Computed values

Formula & Symmetry & System & expt. & Method & Remark & Theoretical band gap [eV] \\
\hline
Ta3Mo & Pmma & (100) surface, 9.2 Å film & - & HSE06 hybrid DFT & - & 0.00 \\
NdPtIn & No. 189 & - & - & r2SCAN meta-GGA & - & 0.00 \\
rock-salt ScAs & No. 225 & - & band gap = 0 eV (metallic, no gap) & HSE06 hybrid DFT & - & 0.00 \\
PtAg5 & P-62m & (10-10) surface, 12.8 Å film & - & BEEF-vdW & - & 0.00 \\
MgSnP & R-3m & - & - & HSE06 hybrid DFT & doubtful & 0.22 \\
ScIrCoIn & No. 216 & - & - & vdW-DF & - & 0.00 \\
TiPtAu(110) surface & No. 107 & 11.8 Å thin film & - & HSE06 hybrid DFT & - & 0.00 \\
FeMn2Pd2Ni3 & No. 10 & - & - & r²SCAN+rVV10 & not the ground state & 0.00 \\
Mg2PbS3(11-20) surface & No. 164 & 3.8 Å thin film & - & HSE06 hybrid DFT & - & 3.55 \\
Rb2NaLaF6(100) surface & No. 87 & 6.3 Å thin film & - & HISS & - & 8.18 \\
La2Zn2In(100) surface & No. 127 & 7.2 Å thin film & - & HSE06 hybrid DFT & - & 0.00 \\
Ba4MgZn3Ge4 & No. 44 & - & - & HSE06 hybrid DFT & - & 0.00 \\